Calculated properties

GaRbF3 in P-1 by PBEsol → E_form -2.58 eV per atom
Bi2SnBa in Cmcm by PBEsol → E_form -0.48 eV per atom
Cu6Pt5Pd2NiCo2 in P1 by PET-OMat-S (machine-learned potential) → E_form -0.03 eV per atom
Zr5Al3 in Fmmm by rMS-RPBEl (remark: doubtful: it includes the strain energy of another functional's geometry) → E_form -0.32 eV per atom; vs expt.: Zr5Al3 (I4/mcm): formation enthalpy = -384 kJ/mol (Knudsen effusion)
GaScMg in Pnma by PET-OMat-S (machine-learned potential) → E_form -0.40 eV per atom
Mg4La2IrRh in Amm2 by TM (remark: doubtful: it includes the strain energy of another functional's geometry) → E_form -0.38 eV per atom
Ni9Fe2Mn in Cmmm by SevenNet-l3i5 (machine-learned potential) → E_form -0.09 eV per atom
Mn2GeI6 in P-31m, 2D sheet, layer count 1 by r²SCAN+rVV10 (remark: not the ground state) → E_form -0.86 eV per atom